According to PBE+D3, As1 Ga1 I1 Li1 (R3m, #160) (remark: doubtful: it includes the strain energy of another functional's geometry) has a ΔHf of -0.78 eV/atom. According to DFT-PBEsol, a v_Al (q = 0) center in Al1 In1 P1 Sb1 (Pmm2, #25) (supercell of 32 atoms) (remark: doubtful: the moment doesn't fit the electron count, so bands are partly filled on this k-mesh) has a net spin magnetisation per cell of 0.606 Bohr magnetons and a highest spin magnetic moment among all atomic sites of 0.051 Bohr magnetons. At the MACE-MPA-0 (machine-learned potential) level, Ni1 Pt2 Te3 (C2/m, #12) shows a Voigt–Reuss–Hill shear modulus of 13.78 GPa and a Young's modulus (Voigt–Reuss–Hill average) of 37.74 GPa. According to DFT-PBE, the (111) facet of body-centered cubic Mo (d_slab = 6.3 Å) has an average DOS within approximately ±0.2 eV of the Fermi level of 1.096 states/eV per atom. According to DFT-PBE, CsRb2Ga9 (I-4m2) has an energy of mixing ΔE_mix (reference states: RbGa3 and CsGa3, both in space group I-4m2) of 2.520 meV/atom. At the DFT-PBEsol level, C2 Hf1 Ta1 (P4/mmm, #123) shows a ΔHf of -0.87 eV/atom. According to DFT-r2SCAN, the (100) surface of ZrTiO4 (Pmn21) (7.8 Å film) (remark: doubtful: it includes the strain energy of another functional's geometry) has an E_surf of 0.54 J/m². At the DFT-PBE level, Hf1 O4 Sn1 (Cmmm, #65) shows a calculated lowest direct bandgap of 2.273 eV. According to PBE+SOC, a sheet of ZrSeTe (P3m1) (1 layer) has a calculated bandgap energy of 0.00 eV. According to DFT-PBEsol, Co3 Si1 (P6_3/mmc, #194) has a volume of 10.3 Å³ per atom. According to DFT-PBEsol, the (100) facet of Ag2 As2 Sr1 (P4/nmm, #129) (d_slab = 4.4 Å) has an average DOS within approximately ±0.2 eV of the Fermi level of 0.478 states/eV per atom. At the PET-MAD-S 1.6 (machine-learned potential) level, C3 Hf2 N1 Zr2 (R-3m, #166) shows a Voigt–Reuss–Hill shear modulus of 155.7 GPa, a Young's modulus (Voigt–Reuss–Hill average) of 377.9 GPa, an elastic tensor component C11 of 423.8 GPa, an elastic tensor component C12 of 114.2 GPa, an elastic tensor component C13 of 124.5 GPa and an elastic tensor component C33 of 402.5 GPa. According to DFT-PBEsol, the (11-20) facet of As1 Br1 Cd2 (P3m1, #156) (d_slab = 8.9 Å) has an E_surf of 0.17 J/m². At the DFT-PBE level, a neutral Sc vacancy in ScInAl2N4 (P2/m) (32-atom cell) shows a highest spin magnetic moment among all atomic sites of 0.126 Bohr magnetons. According to DFT-HSE06, the (010) surface of AgCuS (Cmcm) (10.1 Å film) has an ionization energy of 5.53 eV. According to MACE-MPA-0+D3(BJ) (machine-learned potential), the (100) surface of orthorhombic ZnSiN2 (Pna21) (7.9 Å film) has an E_surf of 2.33 J/m². At the DFT-PBE level, the (100) facet of O5 Ta1 V1 (Pmn2_1, #31) (d_slab = 5.6 Å) shows a mean nearest-neighbour (NN) spacing of 1.765 Å, a vertical distance between the film's topmost and bottommost nuclei of 4.947 Å and a shortest nearest-neighbor distance of 1.603 Å. At the PBEsol+D3(BJ) level, the (11-20) facet of Hg1 Mg2 Te5 Zn2 (R3m, #160) (d_slab = 9.0 Å) shows an ionization energy of 5.40 eV. At the DFT-PBEsol level, Mo1 Zn7 (Fm-3m, #225) shows an average DOS within approximately ±0.4 eV of the Fermi level of 0.277 states/eV per atom. At the DFT-PBEsol level, WTiO4 (Cmmm) shows a volume of 10.8 Å³ per atom. According to MACE-MPA-0 (machine-learned potential), Co1 Cu4 (C2/m, #12) has a volume of 11.8 Å³ per atom. At the PBE+D3(BJ) level, Ge3 N8 Si3 (R-3m, #166) shows a hole eff. mass (directional harmonic avg.) of 0.634 m₀. According to DFT-r2SCAN, a v_C (q = 0) center (next to 3 Si and 1 Sn) in C2 Ge1 Si2 Sn1 (Cm, #8) (supercell of 36 atoms) has a mean radial displacement of the defect's first coordination shell (positive outward) of -0.075 Å and a max. displacement of host atoms of 0.471 Å. At the DFT-PBE level, Au1 Na1 O2 (C2/m, #12) shows a volume of 14.3 Å³ per atom. At the DFT-PBE level, the (100) facet of Ge2 Si3 (C2/m, #12) (9.8 Å thick hydrogen-passivated film) shows a calculated bandgap energy of 1.02 eV. According to r2SCAN+D3(BJ), GaAl5PSb3As2 (Pm) (remark: doubtful: it includes the strain energy of another functional's geometry) has an energy of mixing ΔE_mix (reference states: GaAl5PAs5 and GaAl5PSb5, both in space group Pm) of 29.14 meV/atom. According to PET-OMat-S (machine-learned potential), As1 K4 Li2 P1 (Amm2, #38) has a Voigt–Reuss–Hill shear modulus of 9.88 GPa, a Young's modulus (Voigt–Reuss–Hill average) of 24.71 GPa, a maximum zone-centre phonon frequency ω_max of the modelled cell of 493.9 cm-1 and an energy of mixing ΔE_mix (reference states: K2LiAs and K2LiP, both in space group Cmcm) of 0.413 meV/atom. At the optB88-vdW level, a 2D sheet of Hf1 Se2 Te2 Zr1 (Pm, #6) (1 ML) shows an average DOS within approximately ±0.2 eV of the Fermi level of 0.149 states/eV per atom. According to WC, a Cd_In center (site 2 of 2) in Ag3 Cu3 In2 (Pmm2, #25) (25% Cd substitution) has an average DOS within approximately ±0.4 eV of the Fermi level of 0.296 states/eV per atom. At the DFT-HSE06 level, a neutral Mg vacancy (site 6 of 6) in Mg6SbAs3 (Cm) (30-atom cell) (remark: doubtful) shows a net spin magnetisation per cell of 0.000 Bohr magnetons. According to DFT-PBE, MnP-type PdSi has an a-axis length of 5.620 Å, a cell length b of 3.466 Å, a unit-cell edge length c of 6.193 Å, a crystal density of 7.406 g/cm3, a mean nearest-neighbour (NN) spacing of 2.460 Å and a shortest nearest-neighbor distance of 2.460 Å. Experiment gives PdSi (Pnma) a = 5.617, b = 3.391, c = 6.153 Å (diffraction, on the paper's own axes) and a density of 7.76 g/cm³ (MnP type). At the DFT-PBE level, a neutral Al-on-Ru antisite in RuNiAgAl2 (I4mm) (25-atom cell) shows an average DOS within approximately ±0.4 eV of the Fermi level of 0.414 states/eV per atom.